ordered Sn0.5Ge0.5Se2 (P2/m, No. 10), 2D sheet, 1 layer by PBE+D3(BJ) → electron affinity 5.49 eV
TiSnS4 (C2/m, No. 12), 2D sheet, 1 layer by r2SCAN+rVV10 → electron affinity 6.36 eV
Li2GaAlO4 (C2/m), (010) surface, 4.3 Å film by PBEsol → electron affinity 3.31 eV
Bi2InSbS2Te4, 2D sheet by PBEsol (remark: doubtful) → electron affinity 4.46 eV
ordered GaSe0.5S0.5 (R3m, No. 160), 2D sheet, 2 layers by PBE0@PBE (remark: doubtful) → electron affinity 3.06 eV
Mo5Se7Te3 (Cm), sheet, 1 layer by PBE+D3(BJ) (remark: doubtful) → electron affinity 3.97 eV
ordered GeS0.5Se0.5, 2D sheet by r2SCAN → electron affinity 3.17 eV
B2NP (R3m, No. 160), (11-20) surface, 7.2 Å film by vdW-DF-cx → electron affinity 4.89 eV
ordered Hf0.5Ti0.5O2 (P21212, No. 18), (0 1 0) surface, 10.1 Å film by LDA → electron affinity 4.25 eV
ordered In0.25Ga0.25Al0.5N (Cm, No. 8), (0 1 0) surface, 6.5 Å film by LDA → electron affinity 4.27 eV
Ga3P3H2 (R3m, No. 160), 2D sheet, 1 layer by r2SCAN+rVV10 (remark: doubtful) → electron affinity 1.94 eV
3C-carborundum, (1 1 0) surface, 4.6 Å film, hydrogen-capped by HSE06@PBE → electron affinity 2.14 eV
SiGe (Pmma), (100) surface, 5.9 Å film, hydrogen-capped by PBE → electron affinity 3.19 eV
Si (elemental silicon), (1 1 1) surface, 12.6 Å film, hydrogen-capped by LDA → electron affinity 4.01 eV
AlBP2 (P3m1), (11-20) surface, 13.9 Å film by PBEsol → electron affinity 4.19 eV
wurtzite indium monoarsenide (P63mc, No. 186), (10-10) surface, 7.6 Å film by PBE → electron affinity 4.14 eV; vs experiment: InAs (F-43m): electron affinity = 4.9 eV